When Pt substituting for Ir in ZrIrCoZn [F-43m] (1 in 8) is calculated with r2SCAN+rVV10, the spin polarisation near the Fermi level is -4.81 % and the largest spin moment on one atom is 1.071 μB.
When MgScNi(001) [Cmcm, orthorhombic] (d_slab = 3.8 Å) is calculated with mBEEF (remark: doubtful: it includes the strain energy of another functional's geometry), the surface energy is 1.30 J/m2.
We ran r²SCAN on Fe3Si [Fm-3m, cubic] and found that its density of states within about 0.4 eV of the Fermi level is 0.734 states/eV per atom, its spin polarisation near the Fermi level is -42.20 % and its largest spin moment on one atom is 2.658 μB. Experiment gives it an ordered moment of 1.2 μB (for Fe).
When TiRu3RhAl3(110) [P4mm, tetragonal] (d_slab = 6.4 Å) is calculated with HSE (remark: doubtful: it includes the strain energy of another functional's geometry), the surface energy is 2.55 J/m2.
We ran r2SCAN+D3(BJ) on a neutral Sb_In center in InAl3As2Sb2 [Cmm2, orthorhombic] (32-atom supercell, elemental reference states) and found that its defect formation energy is 1.87 eV.
When Cl substituting for Se in chalcopyrite CuBSe2 [I-42d] (1 in 16) is calculated with HSE (remark: doubtful), the calculated widest gap near the Fermi level is 1.098 eV, the net spin moment of the cell is 0.000 μB and the largest spin moment on one atom is 0.000 μB.
We ran HISS+SOC on a (11-20)-oriented slab of SrPtAs (slab thickness of about 11 Å, indexed in the ordered cell, Sr atoms nearest the surface replaced with Ba) and found that its work function is 3.47 eV.
When a neutral Y_i center in YMo2Si2C [P4/mmm, tetragonal] (48-atom simulation cell) is calculated with GGA-PBEsol, the density of states within about 0.4 eV of the Fermi level is 0.537 states/eV per atom.
When a (100)-oriented slab of TiGeO4 (approximately 9 Å thick, indexed in the unit cell of the ordered structure) is calculated with HSE12s+SOC, the calculated smallest direct gap is 4.793 eV.
When a Sb_P center (site 3 of 4) in AlB3P4 [R3m, rhombohedral] (on 1 of 16 sublattice sites) is calculated with MACE-MPA-0 (machine-learned potential), the substitution energy is 1.77 eV.
When a (110)-oriented slab of TiRhAs (slab thickness of about 8 Å, indexed in the ordered cell, As atoms nearest the surface replaced with P) is calculated with HSE, the calculated smallest direct gap is 0.559 eV.
When TaMn2Ge(110) [Fm-3m, cubic] (d_slab = 10.4 Å) is calculated with rMS-RPBEl, the net moment is 1.31 μB/atom.
When MgCdZn2Te4(11-20) [P3m1, trigonal] (d_slab = 8.8 Å) is calculated with r2SCAN+rVV10, the electron affinity is 3.26 eV.
When an Al_In center (4-fold site) in Au2CuIn2Sn [P-4m2, tetragonal] (on 1 of 8 sublattice sites) is calculated with r²SCAN, the lattice constant a is 4.527 Å, the lattice constant c is 6.332 Å, the mean distance from the doped site to its 4 nearest neighbours is 2.559 Å and the change in volume per atom is -1.817 %.
When the (110) surface of RuFe2Al3 [P4/mmm] (8.2 Å film) is calculated with SevenNet-l3i5 (machine-learned potential), the surface energy is 1.93 J/m2.
We ran GGA-PBEsol on Ti4AuInC2(11-20) [P-6m2, hexagonal] (d_slab = 7.7 Å) and found that its surface energy is 2.30 J/m2.
When NbV5(10-10) [P-3m1, trigonal] (d_slab = 14.8 Å) is calculated with GGA-PBEsol, the density of states within about 0.2 eV of the Fermi level is 1.597 states/eV per atom.
We ran r²SCAN on Mg2C3 [Pnnm] and found that its calculated widest gap near the Fermi level is 1.987 eV and its calculated gap between filled and empty levels is 1.987 eV.
When Pt substituting for Pd (next to 6 Au and 6 Pd) in Pd5Au6 [C2/m] (1 in 15) is calculated with r²SCAN, the substitution energy is 0.15 eV.
When Cu3AgAl3 [P1, triclinic] is calculated with r²SCAN, the calculated band gap is 0.00 eV.
We ran HSE06+D3(BJ) on I substituting for S (site 2 of 2) in 3R-MoS2 [R3m] (1 in 32) (remark: doubtful: it includes the strain energy of another functional's geometry) and found that its substitution energy is 2.39 eV.
We ran PET-OMat-S (machine-learned potential) on Ba3Sr5Ca2Zn2 [Imm2, orthorhombic] and found that its bulk modulus is 13 GPa.
When a neutral V_Ag center (site 3 of 3) in Ba2Ag4SbAs3 [P-4m2, tetragonal] (30-atom supercell, elemental reference states) is calculated with SevenNet-0 (machine-learned potential), the defect formation energy is -0.23 eV.
We ran r²SCAN on Zr3Ni(100) [Cmcm, orthorhombic] (d_slab = 8.0 Å) and found that its mean distance to the nearest neighbour is 2.584 Å, its distance between the film's outermost nuclei is 6.396 Å and its shortest distance between two atoms is 2.465 Å.
We ran r2SCAN+rVV10 on hexagonal GeSb4Te7 [P-3m1, trigonal] and found that its lattice constant a is 4.275 Å and its lattice constant c is 23.84 Å. Experiment gives it a = 4.23, c = 23.82 Å (trigonal layered 147 phase, single crystal, 300 K, powder XRD).
We ran HSE03 on Pd substituting for Pt in Ba2PtZn2 [C2/m] (1 in 6) and found that its density of states within about 0.4 eV of the Fermi level is 0.588 states/eV per atom.
We ran HSE on a Pb_Ga center in LaGa3 [P63/mmc, hexagonal] (on 1 of 18 sublattice sites) and found that its substitution energy is 0.69 eV.
When a neutral N vacancy (site 3 of 3) in Ta4WC2N3 [P3m1] (40-atom cell) is calculated with HSEsol, the density of states within about 0.4 eV of the Fermi level is 0.267 states/eV per atom.
We ran SevenNet-0 (machine-learned potential) on a neutral V_I center in a sheet of Mg2MnI6 (36-atom supercell, elemental reference states) and found that its defect formation energy is 1.43 eV.
We ran GGA-PBEsol on a Mo_V center in BaV2P2 [I4/mmm, tetragonal] (on 1 of 10 sublattice sites) and found that its density of states within about 0.4 eV of the Fermi level is 0.623 states/eV per atom.
We ran WC on an In_Pb center in PbCdSn2Se4 [P-1, triclinic] (on 1 of 4 sublattice sites) and found that its calculated gap between filled and empty levels is 0.000 eV.
We ran WC on a Mo_Ta center in A15 Ta3Au (on 1 of 24 sublattice sites) and found that its density of states within about 0.4 eV of the Fermi level is 1.091 states/eV per atom.